1. ordered Sc0.25Ga0.25Al0.5N (space group Pmm2), +3% biaxial strain parallel to (001): WC calculated smallest direct gap 2.694 eV
2. Ge2BiSbSe5 (space group R3m): PBE0 (remark: doubtful) calculated smallest direct gap 0.714 eV
3. ordered AlP0.5As0.25Sb0.25 (space group R3m): r2SCAN0 calculated smallest direct gap 2.367 eV
4. ZnCa4O5 (space group I4), applied [001]–[110] shear of +1.8%: r²SCAN calculated smallest direct gap 3.920 eV
5. xenon dibromide (XeBr2) (space group I4/mmm): revPBE0 calculated smallest direct gap 4.321 eV
6. ordered Si0.5Ge0.5 (space group P-6m2), -0.5% biaxial strain parallel to (0001): OFR2 calculated smallest direct gap 0.778 eV
7. ZrCl3Br (space group Pmn2_1), cell parameters taken from SnCl3Br: rev-vdW-DF2 calculated smallest direct gap 3.842 eV
8. CaK2Cl4 (space group C2/m), +2% biaxial (010) strain at constant perpendicular cell length: r²SCAN calculated smallest direct gap 5.748 eV
9. ordered Hg0.4Zn0.6S0.2Se0.8 (space group R3m), cell parameters taken from Cd2Zn3SSe4: HISS calculated smallest direct gap 1.312 eV
10. ordered Mg0.75Zn0.25O (space group Pm): r2SCANh calculated smallest direct gap 4.080 eV
11. CaSbO2Cl (space group P21/m), +2% biaxial strain in the (001) plane, other dimensions held: DD-r2SCANH+SOC calculated smallest direct gap 6.042 eV
12. Ga2Ca3O6 (space group I4/mmm), at 3 GPa: DD-r2SCANH calculated smallest direct gap 5.578 eV
13. lead orthogermanate (Pb2GeO4) (space group P1): HSE06 calculated smallest direct gap 2.815 eV
14. Sn2MgS3 (space group Immm), cell parameters taken from MgPb2S3: HSE06 calculated smallest direct gap 1.198 eV
15. Ga4CdSb4Te (space group R3m), cell parameters taken from CdGa4Sb4Se: HSE06 calculated smallest direct gap 0.876 eV [experiment: unstrained Ga4CdSb4Te (alloy, F-43m): band gap = 0.8 eV (300 K, handbook value)]
16. ordered NaAl0.5Ga0.5Te2 (space group I-42m): r2SCAN+D3(BJ)-ATM calculated smallest direct gap 1.098 eV
17. Ga5P4Sb (space group R3m), at 1.5 GPa: evGW0@r2SCAN (remark: doubtful) calculated smallest direct gap 0.998 eV
18. Zn4InGaO7 (space group P63/mmc), +1.2% biaxial strain in the (0001) plane: PBEsol calculated smallest direct gap 0.977 eV
19. Li2MgSiSSe3 (space group Cm): PBEsol calculated smallest direct gap 2.510 eV
20. magnesium selenide (MgSe) (space group P4_2/mnm), at 1.5 GPa: LDA calculated smallest direct gap 2.462 eV [experiment: MgSe (zinc blende, F-43m) at ambient pressure: band gap = 4.05 eV (300 K)]
21. Cu8SF6 (space group R-3): B3LYP+SOC (remark: doubtful: it relaxed to a cell whose proportions differ from the given one's by over 8%) calculated smallest direct gap 2.022 eV
22. Ga2AgLiS4 (space group I-4): DD-RSH-CAM calculated smallest direct gap 3.832 eV
23. ordered Cd0.2Mg0.8S0.2Se0.8 (space group I-4m2): evGW@r2SCAN calculated smallest direct gap 3.922 eV
24. SnZrO4 (space group Cmmm): HSE06 calculated smallest direct gap 3.959 eV